Simulation summary

## SrNi₃CuZn in P6̄m2
r2SCAN meta-GGA results
volume per atom: 14.9 A^3/atom

## BaCdO₂ in Pnma
r2SCAN meta-GGA results
volume per atom: 16.9 A^3/atom
measured: volume 16.86 Å³/atom (diffraction)

## SrPbO₂F₂ in P4̄m2
r2SCAN meta-GGA results
volume per atom: 14.7 A^3/atom

## delafossite CuCoO₂
r2SCAN meta-GGA results
volume per atom: 9.8 A^3/atom
measured: volume 10.05 Å³/atom (diffraction)

## Ca₂₆CrS₂₇ in I4/mmm
r2SCAN meta-GGA results
volume per atom: 22.9 A^3/atom

## ordered Cs₀.₅Li₀.₅ZrS₂ in R3̄m
DFT (PBE) results
volume per atom: 21.4 A^3/atom

## rhombohedral LaGaO₃ in R3̄c
HSE06 hybrid DFT results
volume per atom: 11.8 A^3/atom
measured: volume 11.91 Å³/atom (diffraction)

## Pd2Pt5Rh2Te8 in Cm
r²SCAN+rVV10 results
volume per atom: 22.2 A^3/atom

## Ba₃W₂O₉ in R3̄c
r2SCAN meta-GGA results
volume per atom: 14.9 A^3/atom
measured: volume 14.80 Å³/atom (diffraction)

## AcRuGe in P4/nmm
r2SCAN meta-GGA results
volume per atom: 24.0 A^3/atom

## RaTe in Fm3̄m
r²SCAN+rVV10 results
volume per atom: 46.9 A^3/atom

## YPd₂P₂ in I4/mmm
r2SCAN meta-GGA results
volume per atom: 16.4 A^3/atom

## BaAu₂Te₂ in P3̄m1
r²SCAN+rVV10 results
volume per atom: 30.6 A^3/atom

## Sc₃Cu₄Si₄ in Immm
r2SCAN meta-GGA results
volume per atom: 14.9 A^3/atom

## Th2Ni4Cu4P in Amm2
r2SCAN meta-GGA results
volume per atom: 14.8 A^3/atom

## ThRu in Pm-3m
r²SCAN+rVV10 results
volume per atom: 22.1 A^3/atom

## LaPd₂Pb in Pmma
r²SCAN+rVV10 results
volume per atom: 22.7 A^3/atom

## BaRu₂AsP in P4/mmm
r2SCAN meta-GGA results
volume per atom: 20.7 A^3/atom

## Li2PtSn in F-43m
DFT (PBE) results
volume per atom: 16.1 A^3/atom

## Sr2ZnO2Cl2 in I4/mmm
r2SCAN meta-GGA results
volume per atom: 18.1 A^3/atom

## Rh₄Ga₃Ge in Im3̄m
r2SCAN meta-GGA results
volume per atom: 13.7 A^3/atom

## ScBeAlC₂ in P3m1
r2SCAN meta-GGA results
volume per atom: 10.3 A^3/atom

## pyrochlore Sc₂Ge₂O₇
r2SCAN meta-GGA results
volume per atom: 10.1 A^3/atom

## CaLa₂PtGe₂ in Pnma
r2SCAN meta-GGA results
volume per atom: 26.3 A^3/atom